Computed values

Formula, Symmetry, System, Functional, Remark, Result, observed
Mg3Ir2RhAl3, P-62m, -, r²SCAN+SOC, -, ΔHf -0.58 eV/atom, -
CuAu-ordered CuInS2, P-4m2, -, mTASK, -, mh* (harmonic average over directions) 0.440 m_e, "CuInS2 (roquesite, I-42d): hole mass 1.3 m_e (Hall effect)"
Ti6Nb2VZn3, Cmmm, -, r2SCAN meta-GGA, -, ΔHf -0.09 eV/atom, -
InAl2S3, C2/m, -, r²SCAN+D3(BJ), -, electron effective mass m* 0.65 m_e, -
Ag2Al2SO3, Pc, -, GW (G0W0 from r²SCAN), -, calculated E_gap 2.38 eV, -
InB4N5, I-4m2, -, r2SCAN meta-GGA, doubtful, mh* (harmonic average over directions) 0.900 m_e, -
Y2CuAu, Fm-3m, in the Y2CuGa lattice, rSCAN, -, density of states within about 0.2 eV of the Fermi energy 0.526 states/eV per atom; Fermi-surface average of vF 4.889 10⁵ m/s, -
MgAgNiAl, F-43m, -, GGA-PBEsol, without LO-TO splitting, highest Γ-point phonon frequency 296 cm-1, -
Pb6S5, C2/m, (001) plane strained biaxially by +1%, PET-OMAD-S (machine-learned potential), -, lowest zone-centre optic mode frequency (negative when imaginary) 26.89 cm-1, -
Ni3Zn3Al, R-3m, -, GGA-PBEsol, doubtful, density of states within about 0.2 eV of the Fermi energy 0.349 states/eV per atom, -
Zr2PtS2Se4, P3m1, -, rVV10, -, ΔHf -1.07 eV/atom, -
SrAgIn, Imm2, -, r2SCAN meta-GGA, without LO-TO splitting, highest Γ-point phonon frequency 136 cm-1, -
L10 MnRh, P4/mmm, -, r²SCAN+rVV10, -, volume per atom 13.7 Å³ per atom, volume 13.75 Å³/atom (diffraction)
La3O4I, P4/mmm, in the La3O4At lattice, GGA-PBEsol, -, lowest zone-centre optic mode frequency (negative when imaginary) 33.82 cm-1; average high-frequency dielectric constant 4.773; static refractive index n(0) averaged over directions 2.185; birefringence Δn (ne − no) -0.161, -
NiPt2Au9, C2/m, -, r2SCAN meta-GGA, -, volume per atom 16.6 Å³ per atom, -
AgAlTe2, Pmn21, -, r2SCAN meta-GGA, -, lattice constant a 4.428 Å; b 8.918 Å; c-axis length 6.290 Å; theoretical density 5.215 g/cm3; average nearest-neighbor distance 2.614 Å; shortest Al nearest-neighbour distance 2.517 Å, -